cubic BaZrO3 (space group Pm-3m), started as Amm2 by PBE => volume 15.2 Å³/atom; vs experiment: volume 14.73 Å³/atom (diffraction)
ScInGa2O6 (space group R3, no. 146) by PBE (remark: doubtful) => hole mass (harmonic mean over directions) 2.019 m_e
CdHg5S6 (space group Pm, no. 6) by HSE06 => calculated smallest direct gap 0.592 eV
Mn (space group Fm-3m, no. 225) by LDA => volume 10.1 Å³/atom; vs experiment: Mn (I-43m): volume 12.21 Å³/atom (298 K, diffraction)
Cd2ZnTe3 (space group I-4m2, no. 119) by LDA => calculated smallest direct gap 0.412 eV
Mg2SSe (space group P-4m2, no. 115), under uniaxial strain of +0.5% in the [110] direction by WC => energy relative to the unstrained cell 0.041 meV/atom, uniaxial stress, positive in tension 0.130 GPa
TlI, ultrathin sheet, biaxially strained in plane by +4.5% by MACE-MPA-0 (machine-learned potential) => energy relative to the unstrained cell 17.67 meV/atom, mean in-plane stress, positive in tension 0.868 N/m
Li2FeTe2 (space group P-4m2, no. 115), AFM, alternating (110) planes by r2SCAN (remark: doubtful: it includes the strain energy of another functional's geometry) => energy relative to the ferromagnetic start -121.4 meV per Fe atom
SnGeTe2 (space group Pmn21, no. 31) by rVV10 => longest distance from Te to its first shell of neighbours 3.043 Å
MgSiO3 (space group C2/m) by optB88-vdW => calculated smallest direct gap 4.841 eV; vs experiment: MgSiO3 (enstatite, Pbca): band gap 8.8 eV (300 K, normal-incidence specular reflectance)
Pb2FeNbO6 (space group P4/mmm, no. 123) by WC => net magnetic moment 0.39 μB/atom
α-SnSe (space group Pnma), -2.4% biaxial strain in the (100) plane by GW (G₀W₀@PBE) (remark: doubtful: the k-points may have missed a band edge, or a crossing of bands) => calculated band gap 0.36 eV; vs experiment: unstrained SnSe (orthorhombic, Pnma): band gap 0.9 eV
Li2MnFeO4 (space group I-4m2, no. 119), under uniaxial strain of -1% in the [110] direction by PBE => net magnetic moment 1.00 μB/atom
GeSO3 (space group P21/m, no. 11) by LDA (remark: doubtful: it relaxed to a cell whose proportions differ from the given one's by over 8%) => hole mass (harmonic mean over directions) 1.290 m_e
TmCr4Sb2 (space group P42nm) by PBE => lattice constant a 7.513 Å, lattice constant c 4.337 Å
VMo2GeSi5 (space group Cm, no. 8) by revTPSS => density of states within about 0.2 eV of the Fermi level 0.340 states/eV per atom
rocksalt NaBr, -3.6% biaxial (001) strain at constant perpendicular cell length by PBEsol => static dielectric constant 5.8; vs experiment: unstrained NaBr (NaCl structure, Fm-3m): static permittivity 5.99
NbRh (space group Pmma), +4.5% shear strain between [010] and [100] by SCAN => density of states within about 0.2 eV of the Fermi level 0.885 states/eV per atom, mean Fermi velocity 4.243 10⁵ m/s
ZrTi3Si2Ge2 (space group Pm), +0.8% biaxial strain in the (010) plane by PBE => density of states within about 0.2 eV of the Fermi level 0.445 states/eV per atom, energy relative to the unstrained cell 1.549 meV/atom, mean in-plane stress, positive in tension 1.912 GPa
GeSb2Se2Te2, sheet, +1% uniaxial strain in its plane, at right angles to a shortest lattice vector by LDA (remark: doubtful) => ionization energy 4.60 eV
HfNbO4 (space group P21/c, no. 14) by SevenNet-0 (machine-learned potential) (remark: without LO-TO splitting) => highest zone-center phonon frequency 611 cm-1
CaS (space group Fm-3m), on the lattice of CaSe by r2SCANh+D4+SOC => calculated smallest direct gap 4.431 eV; vs experiment: unstrained CaS (Fm-3m): smallest direct gap 5.3 eV
AgAlTe2 (space group I-42d) by PBEsol => hole mass (harmonic mean over directions) 0.225 m_e
CuSn3O4 (space group P4mm, no. 99), at p = 6 GPa by LDA => density of states within about 0.2 eV of the Fermi level 0.213 states/eV per atom
ZrTi2N3 (space group C2/m, no. 12), +2.4% isotropic strain within the (010) plane by PBEsol => volume 10.5 Å³/atom
HfVN2 (space group P-3m1, no. 164) by r2SCAN => density of states at the Fermi level 0.358 states/eV per atom, mean Fermi velocity 3.926 10⁵ m/s, spin polarisation near the Fermi level 44.74 %, largest spin moment on one atom 1.458 μB
SrAl2ZrO6 (space group Imm2, no. 44), at p = 1.5 GPa by PBE => longest distance from Al to its first shell of neighbours 2.053 Å, change in volume -0.903 %
WTiSSe3 (space group P3m1, no. 156) by PBE+D3(BJ) => lattice constant a 3.314 Å, lattice constant c 12.44 Å, density 7.025 g/cm³, mean distance to the nearest neighbour 2.499 Å, shortest distance from Se to its first shell of neighbours 2.525 Å, longest distance from Se to its first shell of neighbours 2.552 Å
InAl2P3 (space group P3m1, no. 156) by LDA (remark: doubtful) => density of states within about 0.2 eV of the Fermi level 0.320 states/eV per atom
Ca3CTe (space group Pm-3m, no. 221) by PBEsol => bulk modulus 49 GPa
In5P4As (space group R3m, no. 160) by PBE => lowest optical phonon at the zone centre (negative if imaginary) 34.94 cm⁻¹
PtNi5Si3 (space group Amm2, no. 38) by r2SCAN (remark: doubtful: it relaxed to a cell whose proportions differ from the given one's by over 8%) => density of states within about 0.2 eV of the Fermi level 0.229 states/eV per atom